Simulation summary

Formula & Space group & Case & Method & Remark & Result & experiment \\
\hline
tetragonal VIr$_{2}$ & I4$_{1}$/amd & (101) facet, 11.2-Å-thick slab & MACE-MPA-0 (machine-learned potential) & - & surface energy 2.95 J/m2 & - \\
tetragonal Y$_{2}$ScZn & P4mm & (110) facet, 9.7-Å-thick slab & r²SCAN & - & density of states within about 0.2 eV of the Fermi level 1.399 states/eV per atom & - \\
monoclinic Mg$_{4}$CuIn & C2/c & zinc substitutional on magnesium (ZnMg) (13-fold site), on 1 of 16 sublattice sites & optB88-vdW & doubtful: it includes the strain energy of another functional's geometry & substitution energy 0.34 eV & - \\
rock-salt PbSe & - & nickel substitutional on lead (NiPb), on 1 of 16 sublattice sites & HSE & doubtful: it includes the strain energy of another functional's geometry & substitution energy 0.82 eV & - \\
Zr4NiP & P4/mcc & - & HSE & doubtful: it includes the strain energy of another functional's geometry & formation energy -0.70 eV/atom & - \\
scheelite-type UGeO$_{4}$ & - & - & MVS & - & largest spin moment on one atom 2.000 μB & - \\
orthorhombic K$_{2}$Pd$_{3}$Te$_{4}$ & Fmmm & (001) facet, 13.5-Å-thick slab & HSE & - & surface energy 0.06 J/m2 & - \\
monoclinic Sr$_{2}$CaMoO$_{6}$ & P2$_{1}$/c & lutetium substitutional on strontium (LuSr), on 1 of 8 sublattice sites & r²SCAN & - & net spin moment of the cell 1 μB; largest spin moment on one atom 0.228 μB & - \\
tetragonal NbCu$_{2}$Zn$_{3}$ & P4/mmm & cadmium substitutional on zinc (CdZn) (14-fold site), on 1 of 12 sublattice sites & GGA-PBEsol & - & density of states within about 0.4 eV of the Fermi level 0.357 states/eV per atom & - \\
orthorhombic LiLaSn$_{2}$ & Cmcm & (001) facet, 11.3-Å-thick slab & HSE03 & doubtful: it includes the strain energy of another functional's geometry & surface energy 0.69 J/m2 & - \\
rhombohedral TaSSe & R3m & - & PET-OMat-S (machine-learned potential) & doubtful: it includes the strain energy of another functional's geometry & formation energy -0.93 eV/atom & - \\
Sb2Te5 & C2/m & sheet, 2 layers & r2SCAN+D3(BJ) & - & cleavage energy 0.24 J/m2 & - \\
orthorhombic TiGeO$_{4}$ & P2$_{1}$2$_{1}$2 & neutral titanium-on-germanium antisite (TiGe), 24-atom cell, chemical potentials of the pure elements & HSE & - & formation energy -4.74 eV & - \\
La2AgAl7 & P4mm & Zn substituting for Al (site 4 of 5), 1 in 28 & r²SCAN & - & substitution energy -0.20 eV & - \\
V6RhCo & Pm-3 & - & HISS & - & density of states within about 0.4 eV of the Fermi level 0.414 states/eV per atom & - \\
Fr$_{4}$OCl$_{2}$ & - & slab model of the (100) surface, ~14 Å thick, indexed on the ordered crystal's axes & r²SCAN & - & calculated band gap 0.71 eV & - \\
monoclinic CaMnF$_{6}$ & C2/m & - & LDA & - & magnetic moment 0.38 μB/atom & - \\
tetragonal Ti$_{3}$Pd$_{5}$ & P4/mmm & iridium substitutional on titanium (IrTi) (next to 9 Pd and 5 Ti), on 1 of 12 sublattice sites & vdW-DF2 & - & density of states within about 0.4 eV of the Fermi level 0.711 states/eV per atom & - \\
sodalite-type Cd$_{4}$Al$_{6}$O$_{12}$Te & - & lead substitutional on aluminum (PbAl), on 1 of 12 sublattice sites & MACE-MPA-0 (machine-learned potential) & - & substitution energy 6.57 eV & - \\
AuAgS4 & P2/c & As substituting for S (site 1 of 2), 1 in 16 & HSE & doubtful: it includes the strain energy of another functional's geometry & substitution energy 0.71 eV & - \\
tetragonal CuO & I4/m & neutral copper vacancy (VCu), 32-site supercell, μ_O at the O-rich limit & GGA-PBEsol & - & formation energy -0.07 eV & - \\
tetragonal ZrNi$_{2}$ & I4/mmm & - & EAM (force field) & doubtful: it relaxed to a cell whose proportions differ from the given one's by over 8% & volume 13.8 Å³/atom & ZrNi2 (Fd-3m): volume 13.84 Å³/atom (diffraction) \\
B2TeSeS2 & P-1, no. 2 & - & r²SCAN & doubtful: it includes the strain energy of another functional's geometry & energy of mixing from BSeS and BTeS in the P-1 structure -0.889 meV/atom & - \\
orthorhombic MgCrGaS$_{4}$ & Imma & - & r²SCAN & - & largest spin moment on one atom 2.887 μB & - \\
β-InSe & P63/mmc & Ir substituting for Se, 1 in 16 & r2SCAN+D3(BJ) & - & lattice constant a 4.033 Å; lattice constant c 16.18 Å; mean distance from the doped site to its 3 nearest neighbours 2.612 Å; change in volume per atom -4.416 % & - \\
tetragonal Ag$_{2}$CuSiS$_{4}$ & I-4 & neutral copper vacancy (VCu), 32-atom simulation cell & GGA-PBEsol & doubtful: the average over energy may be far from the value at the Fermi level itself, and can even change the other way & density of states within about 0.4 eV of the Fermi level 0.584 states/eV per atom & - \\
pyrite-type SiN$_{2}$ & - & vanadium substitutional on silicon, on 1 of 16 sublattice sites & HSE & - & calculated gap between filled and empty levels 2.285 eV; net spin moment of the cell 1 μB; largest spin moment on one atom 1.009 μB & - \\
Zn3In2Se6 & P3m1 & neutral Cu interstitial, 33-atom cell & r2SCAN+D3(BJ) & - & largest shift of a host atom 0.181 Å & - \\
orthorhombic KNaC$_{2}$ & Pnma & (010) facet, 5.4-Å-thick slab & HSE & - & mean distance to the nearest neighbour 1.967 Å; distance between the film's outermost nuclei 3.060 Å; shortest distance between two atoms 1.254 Å & - \\
trigonal Y$_{3}$ZnGa$_{2}$ & P-3m1 & (10-10) facet, 8.6-Å-thick slab & HSE & - & work function 3.37 eV & - \\
tetragonal YAu$_{2}$Ga$_{2}$ & P4/nmm & (100) facet, 6.4-Å-thick slab & r²SCAN & - & density of states within about 0.2 eV of the Fermi level 0.649 states/eV per atom & - \\
tetragonal SrMg$_{2}$PtIn & I4mm & neutral magnesium-on-platinum antisite (MgPt), 25-atom simulation cell & WC & - & density of states within about 0.4 eV of the Fermi level 0.543 states/eV per atom & - \\